Computed values

GGA-PBE gives YScIn2N4 (yttrium scandium indium nitride) [P2/m, no. 10] (under uniaxial strain of -0.5% in the [100] direction) a theoretical smallest direct gap of 2.155 eV.
HSE06@PBE gives SnO2 (tin oxide) [P6_322, no. 182] a theoretical smallest direct gap of 3.633 eV. As measured, SnO2 (rutile, P42/mnm) has a band gap of 3.5 eV.
HSE gives diamond cubic Si (at a pressure of 3 GPa) a theoretical smallest direct gap of 3.358 eV. As measured, Si (Fd-3m) at ambient pressure has a smallest direct gap of 3.4 eV (300 K).
HSE06+D3(BJ)-ATM gives HfZrTi2O8 [Pmm2] a theoretical smallest direct gap of 3.742 eV.
HSE predicts that ilmenite NaSbO3 has a theoretical smallest direct gap of 4.661 eV. Measurements on it find a band gap of 3.6 eV (ilmenite).
HSE06@PBE predicts that AlP (aluminum phosphide) [P6_3mc, no. 186] (with the lattice vectors of AlAs) has a theoretical smallest direct gap of 2.715 eV. Measurements on unstrained AlP (zincblende, F-43m) find a smallest direct gap of 3.63 eV (4 K, optical).
HSE06@PBE predicts that TeMoO6 [Cmmm] has a theoretical smallest direct gap of 2.190 eV.
rev-vdW-DF2 predicts that Sr2InTaO6 (strontium indium tantalum oxide) [I4/m, no. 87] has a theoretical smallest direct gap of 4.253 eV. As measured, Sr2InTaO6 (P21/c) has a band gap of 3.84 eV (powder, diffuse reflectance).